Simulation summary

Within optB88-vdW, a freestanding sheet of WS<sub>2</sub> (tungsten disulphide) is found to have an ionization potential of 5.92 eV.
Within LDA, rock salt hafnium monocarbide (space group No. 225) (+1.12% shear, axes [001] and [110]) is found to have a lowest optical phonon at the zone centre (negative if imaginary) of 455.2 cm⁻¹.
Within PBEsol, Hg6SeS2Te3 (space group P31m) (-1.5% biaxial strain in the (10-10) plane) is found to have an energy relative to the unstrained cell of 2.468 meV/atom and a mean in-plane stress, positive in tension of -0.840 GPa.
Ti<sub>2</sub>CTe<sub>2</sub> (space group No. 139) was studied in r2SCAN+rVV10, where its volume equals 22.6 Å³ per atom.
Li<sub>2</sub>AlBZrO<sub>6</sub> (space group No. 160) was studied in PBE, where its density equals 2.697 g/cm³, its mean distance to the nearest neighbour equals 1.726 Å, its lattice constant a equals 5.521 Å and its mean distance from the Li site to its first shell of neighbours equals 2.943 Å.
SnGe2O6 (space group C2) (+2% biaxial strain in the (010) plane, other dimensions held) was studied in TPSS (remark: doubtful), where its hole mass (harmonic mean over directions) equals 5.477 m_e.
AsSbSeTe<sub>2</sub> (space group No. 44) was studied in PBEsol, where its energy of formation equals 0.03 eV per atom.
CaO<sub>2</sub> (calcium peroxide) (space group No. 139) was studied in vdW-DF-cx, where its volume equals 12.1 Å³ per atom.
Ga2AlNAs2 (space group Imm2) was studied in MACE-MPA-0+D3(BJ) (machine-learned potential) (remark: doubtful: it relaxed to a cell whose proportions differ from the given one's by over 8%), where its shear modulus (Hill average) equals 30.49 GPa, its Young's modulus (Hill average) equals 82.10 GPa, its Poisson's ratio (Hill average) equals 0.346, its Vickers hardness (empirical estimate) equals 4.604 GPa, its longitudinal speed of sound in a polycrystal equals 5.038 km/s and its transverse speed of sound in a polycrystal equals 2.443 km/s.
Within MACE-MPA-0 (machine-learned potential), PbAlZn<sub>3</sub>Pt<sub>3</sub> (space group No. 38) (remark: doubtful: it relaxed to a cell whose proportions differ from the given one's by over 8%) is found to have a lowest optical phonon at the zone centre (negative if imaginary) of 30.79 cm⁻¹.
V<sub>2</sub>LiOF<sub>7</sub> (space group No. 8) was studied in r²SCAN, where its net moment equals 0.18 μB per atom.
Within PET-OMat-S (machine-learned potential), Ga<sub>2</sub>Al<sub>3</sub>Sb<sub>3</sub>As<sub>2</sub> (space group No. 160) is found to have a lowest optical phonon at the zone centre (negative if imaginary) of 36.61 cm⁻¹.
Within PBEsol, Cu<sub>2</sub>SrGe<sub>2</sub> (space group No. 139) is found to have a density of states within about 0.2 eV of the Fermi level of 0.314 states/eV per atom, a Drude plasma energy (mean over directions) of 5.881 eV, a Drude plasma energy (in the basal plane) of 5.356 eV, a Drude plasma energy (along c) of 6.813 eV, a resistivity times mean free path, ρλ (mean over directions) of 12.57 10⁻¹⁶ Ω m² and a resistivity times mean free path, ρλ (in the basal plane) of 14.36 10⁻¹⁶ Ω m².
ZnSnO<sub>2</sub> (space group No. 156) was studied in PBEsol (remark: doubtful: the gap is so narrow that the bands may be crossed or inverted), where its theoretical band gap equals 0.11 eV.
As measured, unstrained NiWO4 (monoclinic wolframite, P2/c) has a band gap of 3.0 eV (powder, 300 K, optical absorption). NiWO4 (space group P2/c) (-3.6% uniaxial strain along [001], other dimensions held) was studied in HSE06, where its theoretical band gap equals 3.26 eV.
Within PBEsol, Ge<sub>6</sub>SeTe<sub>5</sub> (space group No. 8) is found to have an energy of formation of -0.12 eV per atom.